First-principles data

2H-CoBaO3 (P6_3/mmc)
functional: r2SCAN+U+rVV10
volume: 13 Å³ per atom
observed: CoBaO3 (P-6m2): volume 13.11 Å³/atom (diffraction)

CoMoO6H6 (P1)
functional: r2SCAN+U+rVV10
volume: 7 Å³ per atom

CaLiN (P4_2/mmc)
functional: DFT (r2SCAN)
volume: 15 Å³ per atom

V4K2O11 (C2)
functional: DFT (r2SCAN)
volume: 17 Å³ per atom

Fe2Cs6Cl5F7 (P4/mmm)
functional: r2SCAN+U+rVV10
volume: 24 Å³ per atom

Tc2MnSr3O8 (Pmc2_1)
functional: r2SCAN+U
volume: 13 Å³ per atom

Fe11O16 (C2)
functional: r2SCAN+U
volume: 11 Å³ per atom

TaTlS3 (Cmc2_1)
functional: DFT (r2SCAN)
volume: 28 Å³ per atom
observed: TaTlS3 (Pnma): volume 22.97 Å³/atom (diffraction)